First-principles data

| crystal | symmetry | system | functional | remark | result | experimental value |
|---|---|---|---|---|---|---|
| ytterbium aluminum germanide YbAl2Ge2 | - | (0001) surface slab, t ≈ 14 Å, outermost Al atoms replaced with Ga | DFT-HSE06 | doubtful | vacuum work function 4.53 eV | - |
| BeMg2SeS2 | Cm | - | DFT-HSE06 | - | orientationally averaged effective hole mass (harmonic average) 0.642 m_0 | - |
| hafnium titanium aluminum carbide Hf4Ti2Al3C3 | C2/c | N_C center (site 2 of 2), 1/6 substitution | DFT-r2SCAN | - | DOS within ~0.4 eV of E_F 0.334 states/eV per atom | - |
| Na2TcI6 | R-3 | Br substituting for I, 1 in 24 | DFT-HSE06 | doubtful: the cells may be in different spin or electronic states, so their differences needn't come from the stated change | DOS within ~0.4 eV of E_F 0.458 states/eV per atom | - |
| Ga2Al6As5Sb3 | Cm | - | DFT-HSE06 | - | calculated widest gap in the density of states around E_F 1.267 eV; calculated HOMO-LUMO energy gap ΔE_HL 1.267 eV | - |
| GeSiC | I-4m2 | - | DFT-r2SCAN | - | volume 14.0 A^3/atom | - |
| Ba2ZnBi2 intermetallic | Cmc21 | - | DFT-HSE06 | - | calculated bandgap energy 0.34 eV | - |
| wurtzite CdSe | P63mc | Hg_Cd center, 1/18 substitution | r²SCAN+D3(BJ)-ATM | doubtful: it includes the strain energy of another functional's geometry | ΔE_sub 1.04 eV | - |
| BaCaCdAsBi | Cmc21 | (010) face, 9.3 Å slab | DFT-HSE06 | - | calculated bandgap energy 0.47 eV | - |
| Cu2ZrS3 | C2/m | (001) surface, 12.8 Å film | r²SCAN+rVV10 | - | surface formation energy 0.62 J m⁻² | - |
| B8 BaO | - | (10-10) face, 13.0 Å slab | HISS | - | calculated E_g (direct) 2.208 eV | bulk BaO (NaCl type, Fm-3m): smallest direct gap 3.98 eV (single crystal, 2 K, direct gap at X point) |
| GaAlAsSb | Pmm2 | (010) face, 10.5 Å slab | WC | - | calculated E_g (direct) 0.985 eV | - |
| Sb2Te3 | - | 2D sheet | DFT-r2SCAN | - | CBM depth below vacuum 4.23 eV | - |
| ZrPd3Ge2 | Pmc21 | Ti substituting for Zr, 1 in 4 | HSEsol | - | DOS within ~0.4 eV of E_F 0.422 states/eV per atom | - |
| TiGe3O8 | Pmmm | Ga_Ge center (site 2 of 3), 1/9 substitution | DFT-PBEsol | - | ΔE_sub 1.21 eV | - |
| In | P63/m | - | BLYP | - | calculated bandgap energy 0.00 eV | In (I4/mmm): band gap 0 eV (a metal, no gap) |
| strontium lanthanum oxide SrLaO4 | Cm | (010) face, 8.1 Å slab | DFT-HSE06 | doubtful: it includes the strain energy of another functional's geometry | surface formation energy 0.65 J m⁻² | - |
| aluminum tantalum carbide AlTaC2 | P3m1 | Ge_Al center, 1/9 substitution | MACE-MPA-0 (machine-learned potential) | doubtful | ΔE_sub 1.57 eV | - |
| Ga6Te5Se | Cm | - | MACE-MPA-0+D3(BJ) (machine-learned potential) | without LO-TO splitting | highest Γ-point phonon frequency 256 1/cm | - |
| Ti2Pt9Zn intermetallic | P4/mmm | V_Pt^{0} center (site 1 of 4), 24-atom simulation cell | DFT-PBEsol | - | DOS within ~0.4 eV of E_F 0.543 states/eV per atom | - |
| Mg5LaY2 | I4/mmm | (100) surface, 10.6 Å film | PET-OMAD-S (machine-learned potential) | - | surface formation energy 0.79 J m⁻² | - |
| MgPt2In intermetallic | I4/mmm | (100) face, 10.4 Å slab | DFT-PBEsol | - | vacuum work function 4.24 eV | - |
| wurtzite GaP | P63mc | (11-20) surface, 3.8 Å film | DFT-PBEsol | - | CBM depth below vacuum 3.89 eV | GaP (cubic, F-43m): electron affinity 4 eV |
| Ba2MnB2O6 | C2/m | - | DFT-PBEsol | not the ground state; without LO-TO splitting | highest Γ-point phonon frequency 1201 1/cm | - |
| Ba2Al | C2/m | (010) surface, 9.1 Å film | MS-B86bl | doubtful: a label or description may not fit the structure that was computed | vacuum work function 2.10 eV | - |
| beta-In2S3 | - | Sb_S center (site 1 of 3), 1/24 substitution | DFT-HSE06 | doubtful: a missing or small moment may come from starting with too little spin, or none | calculated widest gap in the density of states around E_F 0.452 eV; calculated HOMO-LUMO energy gap ΔE_HL 0.000 eV; total spin magnetic moment of the cell 0.000 μB; maximum local spin moment 0.000 μB | undoped In2S3 (I41/amd): band gap 2.1 eV |
| Hf5In intermetallic | P-62m | Ti_Hf center (next to 10 Hf and 2 In), 1/30 substitution | DFT-r2SCAN | - | lattice parameter a 5.469 Å; lattice parameter c 5.072 Å; average bond length at the dopant site (12 nearest neighbors) 3.118 Å; change in cell volume per atom -0.604 % | - |
| calcium titanium oxide CaTiO3 | R-3 | (10-11) face, 4.4 Å slab | DFT-PBEsol | - | IP 5.07 eV | - |
| La6GeTe3S2 | C2/m | (010) face, 6.4 Å slab | DFT-PBEsol | - | DOS within ~0.2 eV of E_F 0.493 states/eV per atom | - |
| Pd2Au4In3 | - | (001) film, about 8 Å thick (on the ordered crystal's own axes), with Sn for the outermost In | sX-LDA | - | DOS within ~0.2 eV of E_F 0.298 states/eV per atom | - |
| Ru2CoCuAl2 intermetallic | P4/mmm | (110) face, 8.2 Å slab | DFT-PBEsol | - | DOS within ~0.2 eV of E_F 1.030 states/eV per atom | - |
| Y2Ag2SeSTe2 | Cm | - | DFT (LDA) | - | calculated bandgap energy 1.48 eV | - |